We ran DFT (PBE) on Pb1 S1 Se1 Te2 Zn3 (Cm) and found that its formation energy is -0.46 eV per atom.
When BaCaTi2O6 (P4/mmm) is calculated with DFT (PBEsol) (remark: without LO-TO splitting), the highest zone-center phonon is 772 cm⁻¹.
We ran PBEsol+D3 on ordered Na0.5Li0.5AsSe2 (Cm) and found that its electron effective mass is 0.11 electron masses.
We ran DFT (PBE) on fcc Cu and found that its density of states within about 0.2 eV of the Fermi level is 0.293 states/eV per atom, its mean Fermi velocity is 11.26 10⁵ m/s, its shear modulus (Hill average) is 53.35 GPa, its Young's modulus (Hill average) is 142.6 GPa, its elastic constant C11 is 179.9 GPa and its elastic constant C12 is 128.6 GPa. In experiments on it, the shear modulus is 48 GPa (polycrystal, 293 K), the Young's modulus is 123 GPa (approximate value), the C11 is 168.4 GPa (single crystal, 300 K, adiabatic) and the C12 is 123 GPa (fcc, single crystal, 298 K).
We ran DFT (PBE) on N2 Sc1 Y1 (P4/mmm) and found that its volume is 13.2 Å³ per atom.
When C3 Nb1 Ta1 Ti1 (I4mm) (+1% uniaxial strain along [110]) is calculated with r2SCAN meta-GGA, the mean transverse strain is -0.154 %.
We ran DFT (PBEsol) on hexagonal La2O3 (P-3m1) (+2.25% biaxial strain in the (0001) plane, other dimensions held) and found that its energy relative to the unstrained cell is 15.72 meV/atom and its mean in-plane stress, positive in tension is 6.922 GPa.
When AgCu7O4 (C2/m) (+4.5% biaxial strain in the (001) plane) is calculated with DFT (PBEsol), the hole mass (harmonic mean over directions) is 1.002 m_e, the energy relative to the unstrained cell is 6.818 meV/atom and the mean in-plane stress, positive in tension is 1.912 GPa.
We ran DFT (PBEsol) on SnGe (R3m) and found that its density of states within about 0.2 eV of the Fermi level is 0.121 states/eV per atom.
When F3 Y1 (R-3c) is calculated with HSE06 hybrid DFT, the theoretical smallest direct gap is 9.278 eV.
When Cl1 Cs1 I2 Sr1 (P4/mmm) is calculated with MACE-MPA-0 (machine-learned potential) (remark: without LO-TO splitting), the highest zone-center phonon is 214 cm⁻¹.
We ran DFT (PBE) on B2 TiRu (Pm-3m) and found that its volume is 14.6 Å³ per atom. In the lab, it shows a volume of 14.42 Å³/atom (diffraction).
When MgMnOSe (Pm) is calculated with DFT (PBE), the magnetic moment is 0.00 μB per atom.
We ran r2SCAN meta-GGA on NaPO3 (R-3c) (+1.5% biaxial strain in the (0001) plane) and found that its volume is 13.5 Å³ per atom. As measured, unstrained NaPO3 (P21/c) has a volume of 13.12 Å³/atom (diffraction).
When Mg1 O6 Zn5 (P3m1) (-1% uniaxial strain along [1-100]) is calculated with PET-MAD-S 1.6 (machine-learned potential), the energy relative to the unstrained cell is 0.490 meV/atom and the uniaxial stress, positive in tension is -1.253 GPa.
When a 2D sheet of Ga1 Se1 is calculated with PBE+D3(BJ), the ionization energy is 5.89 eV.
We ran r2SCAN+rVV10 on ordered Zr0.25Ti0.75Si (Pm) (remark: doubtful: it includes the strain energy of another functional's geometry) and found that its formation energy is -0.84 eV per atom.
When a 2D sheet of S1 Te1 W1 is calculated with r2SCAN meta-GGA (remark: doubtful), the ionization energy is 4.41 eV.
We ran PBE+D3(BJ) on ordered Hf0.6Zr0.4S2 (P-3m1) and found that its formation energy is -1.70 eV per atom.
We ran DFT-LDA on GePb3 (P2/m) and found that its density of states within about 0.2 eV of the Fermi level is 0.539 states/eV per atom.
When AlBN2 (P-6m2) (at 4 GPa) is calculated with rVV10, the electron effective mass is 0.60 electron masses.
We ran PET-MAD-S 1.6 (machine-learned potential) on ordered In0.5Ga0.25Al0.25Sb (Cm) (remark: without LO-TO splitting) and found that its highest zone-center phonon is 307 cm⁻¹.
When Cu2 O4 Sn1 Zn1 (P4mm) (at 6 GPa) is calculated with DFT-LDA, the density of states within about 0.2 eV of the Fermi level is 0.368 states/eV per atom.
We ran DFT (PBEsol) on PtNiGeSi (P21) (+1% biaxial strain in the (100) plane) and found that its volume is 13.9 Å³ per atom.